DFT results

We ran DFT-PBEsol on copper zinc silicon sulfide (Cu₂ZnSiS₄) (No. 31) (+4.5% strain along [010], no Poisson relaxation) and found that its electron band mass is 0.19 m₀. We ran DFT (r2SCAN) on TiSn2O6 (P312) and found that its calculated density is 6.175 g cm⁻³ and its average nearest-neighbour interatomic distance is 1.993 Å. When BaMgYTaO₆ (No. 216) is calculated with optB86b-vdW, the hole effective mass (harmonic mean over directions) is 1.284 m₀. When NbWGe (No. 129) (same cell size and shape as ZrWGe) is calculated with mBEEF, the DOS within ~0.2 eV of EF is 0.638 states/eV per atom. We ran PET-OMat-S (machine-learned potential) on InGa₄As₃Sb₂ (No. 160) and found that its lowest zone-center optical phonon frequency (negative if imaginary) is 32.72 cm^-1. When BaCu2GeS4 (P3121) is measured, the band gap is 2.47 eV (powder). When BaCu2GeS4 (I-42m) is calculated with DFT (r2SCAN), the calculated lowest direct bandgap is 1.117 eV. When In₂SnTe (No. 31) is calculated with hybrid DFT (HSE06) (remark: doubtful: it includes the strain energy of another functional's geometry), the E_form is -0.18 eV per atom. As measured, S (native sulfur, Fddd) at ambient pressure has a band gap of 2.6 eV (approximate). When cyclododecasulfur (sulfur) (under 1.5 GPa) is calculated with HSEsol, the calculated band-gap energy is 2.82 eV. When LaIrSiP (No. 129) is calculated with PET-OMat-S (machine-learned potential), the arithmetic mean of the Voigt and Reuss shear moduli is 64.27 GPa, the VRH-averaged elastic modulus E is 160.4 GPa, the C11 is 218.3 GPa, the C12 is 97.32 GPa, the C13 is 40.32 GPa and the C33 is 179.2 GPa. When KCd₂InS₄ (No. 121) is calculated with DFT (r2SCAN) (remark: doubtful: it relaxed to a cell whose proportions differ from the given one's by over 8%), the lowest zone-center optical phonon frequency (negative if imaginary) is 54.15 cm^-1. When NaCdF₃ (No. 161) (+2% strain along [11-20], no Poisson relaxation) is calculated with DD-PBE0, the calculated band-gap energy is 8.29 eV. When Mg2Y3 (P4/mmm) (at 3 GPa) is calculated with PET-MAD-S 1.6 (machine-learned potential), the atomic volume is 27.1 Å3/atom. We ran DFT-PBEsol on MoNi₇ (No. 225) and found that its length of lattice vector a is 7.051 Å, its calculated density is 9.603 g cm⁻³ and its average nearest-neighbour interatomic distance is 2.493 Å. When Mg₃CdHgSeTe₄ (No. 8) is calculated with GW (G0W0 from r²SCAN), the calculated band-gap energy is 2.30 eV. We ran rev-vdW-DF2 on GeSnO2Cl2 (P4mm) and found that its E_form is -1.12 eV per atom. When LuSiO (No. 166) is calculated with DFT-PBEsol, the transverse acoustic velocity vT in polycrystalline form is 3.079 km s⁻¹ and the θD from elastic constants is 403.9 K. We ran DFT (LDA) on MoIr3 (P63/mmc) (+3% uniaxial strain along [1-100]) and found that its DOS within ~0.2 eV of EF is 0.632 states/eV per atom. When Ga2TeS (R3m) is calculated with PET-MAD-S 1.6+D3(BJ) (machine-learned potential), the K0 is 32 GPa. When vanadium dioxide (VO₂) (No. 205) (same cell size and shape as SnO₂) is calculated with DFT (LDA), the magnetic moment per atom is 0.33 Bohr magnetons per atom. When Y₂RePt₃Si₄ (No. 115) is calculated with LDA+SOC, the DOS within ~0.2 eV of EF is 0.383 states/eV per atom. When Mg₃Cd₂HgTe₆ (No. 8) (-3% uniaxial deformation along [100]) is calculated with PET-MAD-S 1.6 (machine-learned potential), the atomic volume is 34.2 Å3/atom. We ran SevenNet-l3i5 (machine-learned potential) on HfTiNi₂Si₂ (No. 38) ((001) biaxial strain, ε∥ = +3%, ε⊥ = 0) (remark: doubtful: it relaxed to a cell whose proportions differ from the given one's by over 8%) and found that its strain-induced change in total energy is 27.42 meV/atom and its average in-plane stress (σxx + σyy)/2 (tensile > 0) is 9.555 GPa. When Y₂ScGaN₄ (No. 5) is calculated with hybrid DFT (HSE06), the energy relative to the Pmm2 ordering is 22.36 meV/atom. When In₃AlP₂As₂ (No. 156) is calculated with DFT (r2SCAN), the θD from elastic constants is 300.6 K. When Ir₈Ni (No. 139) (+2% (110) biaxial strain) is calculated with OFR2, the DOS within ~0.2 eV of EF is 1.171 states/eV per atom. When Zn7CuO8 (P4/mmm) (-1% biaxial strain in the (110) plane) is calculated with DFT-PBEsol, the calculated band-gap energy is 0.00 eV. When TaCoIrNi (No. 47) is calculated with DFT-PBEsol, the θD from elastic constants is 432.4 K. When CdSr₂MnO₅ (No. 71) is calculated with DFT (LDA) (remark: not the ground state), the magnetic moment per atom is 0.33 Bohr magnetons per atom. We ran DFT-PBEsol on TaPd7 (Fm-3m) and found that its atomic volume is 14.7 Å3/atom. Measurements on unstrained FePt3 (isoferroplatinum, Pm-3m) find a density of 18.42 g/cm³ (calculated from X-ray cell). We ran DFT-PBEsol on FePt₃ (No. 139) (-0.75% (001) biaxial strain) and found that its length of lattice vector a is 3.827 Å, its unit-cell parameter c is 7.773 Å, its calculated density is 18.70 g cm⁻³, its average nearest-neighbour interatomic distance is 2.706 Å, its shortest Pt nearest-neighbour distance is 2.706 Å and its maximum first-shell bond length around platinum is 2.727 Å. When ZrTaSnS6 (Cm) is calculated with optB88-vdW, the calculated band-gap energy is 0.00 eV. We ran DFT (LDA) on GeSSe (No. 3) and found that its E_form is -0.26 eV per atom.